Simulation summary

[PBE+D3(BJ)] Ge3N8SiZn4 [P1]: calculated smallest direct gap = 2.068 eV
[optB88-vdW] HgTe [F-43m]: calculated bandgap energy = 0.00 eV; vs expt.: band gap = 0.0 eV (zincblende, 298 K, zero-gap, direct)
[DFT-PBEsol] AgB2H8K [P3m1]: orientationally averaged effective hole mass (harmonic average) = 0.805 m_0
[PET-MAD-S 1.6 (machine-learned potential)] Pd2Cd [P63/mmc]: second-order elastic constant C11 = 159.8 GPa, second-order elastic constant C12 = 113.0 GPa, second-order elastic constant C13 = 92.42 GPa, second-order elastic constant C33 = 180.9 GPa, second-order elastic constant C44 = -39.90 GPa
[rev-vdW-DF2] Hf2ZrNbTe8 [P-3m1]: density of states N(E) averaged over approximately EF ± 0.4 eV = 0.424 states/eV per atom
[DFT-PBEsol] GeO8SiZn4 [I-4]: volume = 11.7 Å3/atom
[DFT (LDA)] HORb [P2_1/m]: volume = 15.2 Å3/atom
[HSE06@PBE] GaInSTe [Pmn2_1], uniaxial strain ε = +3% along [100]: calculated smallest direct gap = 1.294 eV
[DFT-PBEsol] ZrO2 [Pca21], +3% biaxial strain in the (100) plane: calculated smallest direct gap = 3.676 eV; vs expt.: unstrained ZrO2 (monoclinic, P21/c): smallest direct gap = 5.3 eV (electron energy loss spectroscopy)
[DFT-PBEsol] Au3Zn [Pm-3m]: density of states N(E) averaged over approximately EF ± 0.2 eV = 0.320 states/eV per atom, mean Fermi speed = 9.726 10⁵ m/s, GH = 22.03 GPa, Young's modulus E in the Hill approximation = 63.19 GPa, second-order elastic constant C11 = 176.7 GPa, second-order elastic constant C12 = 150.2 GPa
[PET-MAD-S 1.6+D3(BJ) (machine-learned potential)] Zn6STe5 [Cm]: volume = 26.4 Å3/atom
[DFT-PBE] BGaN4Sc2 [Pm]: crystal density = 3.982 g/cm³, average nearest-neighbour interatomic distance = 1.806 angstrom, unit-cell edge length a = 5.071 angstrom, b = 3.356 angstrom, c-axis lattice parameter = 5.557 angstrom, interaxial angle β in the conventional cell = 93.31 °